First-principles data

Ag2SiP2 (I-42d, #122) | DFT-HSE06 | computed least direct gap 0.70 eV | density 5.52 g/cm³ | energy above competing phases -33 meV/atom
ZnCd4Te5 (R3m, #160) | r2SCAN+rVV10 | computed least direct gap 1.15 eV [measured: ZnCd4Te5 (alloy, F-43m): band gap 1.57 eV (300 K, optical transmission cut-on)]